First-principles data

Compound	Space group	Case	Method	Remark	Formation enthalpy [eV per atom]	experimental value
Sn2Si4C5Ge	P3m1, #156	-	DFT (r2SCAN)	doubtful: it includes the strain energy of another functional's geometry	0.1	-
Co6AgNi	P-6m2, #187	-	vdW-DF-C09	doubtful: it includes the strain energy of another functional's geometry	0.2	-
CdPbP2	R3m, #160	-	DFT-PBEsol	-	0.1	-
Ba2OCl2	Ibam	-	MACE-MPA-0 (machine-learned potential)	-	-2.7	-
BaSrAl8	Cmmm, #65	-	DFT-PBE	-	-0.2	-
GaInAsSb	C2/m, #12	-	DFT (LDA)	-	0.0	-
In4Al3P3As4	R3m, #160	-	PET-OMat-S (machine-learned potential)	-	-0.3	-
Pb2ZrTiO6 (lead zirconate titanate 50/50)	I4mm, #107	-	SevenNet-l3i5 (machine-learned potential)	-	-2.4	-
Hf4AlN3	P63/mmc	-	DFT-PBE	-	-1.4	-
AuBiSe2	P3m1, #156	-	SevenNet-0 (machine-learned potential)	doubtful: it relaxed to a cell whose proportions differ from the given one's by over 8%	-0.2	-
WP (tungsten monophosphide)	I4_1md, #109	-	PET-OMat-S (machine-learned potential)	-	-0.4	-
Ni5Se8	C2/m, #12	-	r²SCAN+rVV10	doubtful: it includes the strain energy of another functional's geometry	-0.3	-
NaNbO2	P-3m1	-	DFT-PBE	-	-1.7	-
V2S3Se	P-6m2, #187	ordered P-6m2 structure with 20% unlike-atom pairs	PET-OMat-S (machine-learned potential)	doubtful: it includes the strain energy of another functional's geometry	-0.8	-
Ta2NbCrV2C4	Pm, #6	-	AM05	-	-0.5	-
Hf2CGe	Imm2	-	MACE-MPA-0 (machine-learned potential)	-	-0.2	-
LaSc2AlO6	Pmn2_1, #31	-	DFT (r2SCAN)	-	-3.5	-
Nb3AlC2	P6_3/mmc, #194	-	MACE-MPA-0 (machine-learned potential)	-	-0.6	-
MoW4	C2/m, #12	-	PET-MAD-S 1.6 (machine-learned potential)	-	0.0	-
Cu4PbP10	R3m	-	DFT-PBEsol	-	-0.1	-
alpha-gallium sesquioxide	-	-	DFT (LDA)	-	-2.2	Ga2O3 (C2/m): formation enthalpy = -1089 kJ/mol (298 K, Kubaschewski thermochemical tables)
Ga2TeSe	R3m, #160	-	r²SCAN+D3(BJ)	-	-0.5	-
Tl2LiBiCl6	P4/mmm, #123	-	PET-OMat-S (machine-learned potential)	-	-1.3	-
CaHfH6	R-3m	-	DFT-PBEsol	doubtful: it includes the strain energy of another functional's geometry	-0.4	-